First-principles data

- cubic perovskite CsCdF3, +2% uniaxial strain along [110]: r2SCAN atomic volume 18 A^3/atom
- Ga3AlO6 in Cm, -1.2% uniaxial strain along [010]: PBE atomic volume 11 A^3/atom
- SrZn2Sb2 in P-3m1, at 4 GPa: PBEsol atomic volume 25 A^3/atom; vs lab value: SrZn2Sb2 (P-3m1) at ambient pressure: volume = 27.06 Å³/atom (diffraction)
- In6Ga2Te7S in Amm2, at 2 GPa: PBE atomic volume 29 A^3/atom